Computed values

At the HSE06@PBE level, Te substituting for Se in Mg2SSe (space group P-4m2) (1 in 8) shows a theoretical largest eigenvalue gap in the neighborhood of the Fermi level of 3.354 eV and a theoretical highest occupied to lowest unoccupied eigenvalue gap of 3.354 eV.
At the DFT (PBEsol) level, MgCaZnO$_3$ (space group P3m1, No. 156) shows a theoretical largest eigenvalue gap in the neighborhood of the Fermi level of 1.789 eV and a theoretical highest occupied to lowest unoccupied eigenvalue gap of 1.789 eV.
According to DFT (LDA), silicon substituting for antimony (site 1 of 8) in ordered Ga$_{0.5}$Al$_{0.5}$Sb (space group Cm, No. 8) (6.25% Si) has a theoretical largest eigenvalue gap in the neighborhood of the Fermi level of 0.570 eV and a theoretical highest occupied to lowest unoccupied eigenvalue gap of 0.000 eV.
According to hybrid DFT (HSE06), GeSb$_2$S$_2$Te$_2$ (space group R3m, No. 160) has a theoretical largest eigenvalue gap in the neighborhood of the Fermi level of 0.974 eV and a theoretical highest occupied to lowest unoccupied eigenvalue gap of 0.974 eV.
At the hybrid DFT (HSE06) level, Pb substituting for In in indium gallium aluminum nitride (InGaAl3N5) (space group R3m) (on 1 of 4 sublattice sites) shows a theoretical largest eigenvalue gap in the neighborhood of the Fermi level of 0.719 eV, a theoretical highest occupied to lowest unoccupied eigenvalue gap of 0.544 eV, a total spin magnetic moment of the cell of 0.998 μ_B and a largest local magnetic moment (spin contribution) of 0.288 μ_B.
At the DFT (PBE) level, a neutral vacant arsenic site (6-fold site) in a sheet of arsenic triselenide (30-atom cell) shows a theoretical largest eigenvalue gap in the neighborhood of the Fermi level of 0.976 eV and a theoretical highest occupied to lowest unoccupied eigenvalue gap of 0.000 eV.
According to PBE+D3(BJ), Cd3ZnS2Se2 (space group P1) has a theoretical largest eigenvalue gap in the neighborhood of the Fermi level of 0.747 eV and a theoretical highest occupied to lowest unoccupied eigenvalue gap of 0.747 eV.
According to DFT (PBE), Ga substituting for Si in ZrSiC2 (space group R3m) (1 in 7) has a theoretical largest eigenvalue gap in the neighborhood of the Fermi level of 1.148 eV and a theoretical highest occupied to lowest unoccupied eigenvalue gap of 0.000 eV.
According to r2SCANh, cadmium substituting for gallium in IGZO (space group R3m, No. 160) (1 in 4) has a theoretical largest eigenvalue gap in the neighborhood of the Fermi level of 1.853 eV, a theoretical highest occupied to lowest unoccupied eigenvalue gap of 0.000 eV, a total spin magnetic moment of the cell of 1 μ_B and a largest local magnetic moment (spin contribution) of 0.304 μ_B. When undoped InGaZnO4 (R-3m) is measured, the band gap is 3.5 eV (single crystal).
At the hybrid DFT (HSE06) level, nitrogen substituting for carbon (site 4 of 5) in silicon carbide (space group P3m1, No. 156) (5% N) shows a theoretical largest eigenvalue gap in the neighborhood of the Fermi level of 2.031 eV and a theoretical highest occupied to lowest unoccupied eigenvalue gap of 0.000 eV. When undoped SiC (4H polytype, P63mc) is measured, the band gap is 3.26 eV.
At the DFT (PBEsol) level, SnGeSi$_2$O$_8$ (space group P1, No. 1) shows a theoretical largest eigenvalue gap in the neighborhood of the Fermi level of 3.160 eV and a theoretical highest occupied to lowest unoccupied eigenvalue gap of 3.160 eV.
At the DFT (LDA) level, a neutral vacant sulfur site (site 1 of 2) in Cd$_5$S$_2$SeTe$_2$ (space group Cm, No. 8) (30-atom cell) shows a theoretical largest eigenvalue gap in the neighborhood of the Fermi level of 0.257 eV and a theoretical highest occupied to lowest unoccupied eigenvalue gap of 0.257 eV.
At the HSE06@PBE level, a neutral vacant gallium site in ordered Ga$_{0.5}$Al$_{0.5}$N (space group P3m1, No. 156) (36-atom cell) shows a theoretical largest eigenvalue gap in the neighborhood of the Fermi level of 2.138 eV, a theoretical highest occupied to lowest unoccupied eigenvalue gap of 0.661 eV, a total spin magnetic moment of the cell of 3 μ_B and a largest local magnetic moment (spin contribution) of 0.229 μ_B.
According to HSE06@PBE, ordered Ge$_{1.5}$Si$_{1.5}$N$_4$ (space group Imm2, No. 44) has a theoretical largest eigenvalue gap in the neighborhood of the Fermi level of 3.359 eV and a theoretical highest occupied to lowest unoccupied eigenvalue gap of 3.359 eV.
At the BLYP level, zinc telluride (space group P6$_4$22, No. 181) shows a theoretical largest eigenvalue gap in the neighborhood of the Fermi level of 0.531 eV and a theoretical highest occupied to lowest unoccupied eigenvalue gap of 0.531 eV. When ZnTe (F-43m) is measured, the band gap is 2.26 eV.
At the PBE0@PBE level, a neutral Se interstitial in Ga4Se3S (space group Imm2) (32-atom cell) (remark: doubtful: the cells may differ in a second way, such as a distortion that only some of them made, so their differences needn't come from the stated change) shows a theoretical largest eigenvalue gap in the neighborhood of the Fermi level of 2.215 eV and a theoretical highest occupied to lowest unoccupied eigenvalue gap of 2.215 eV.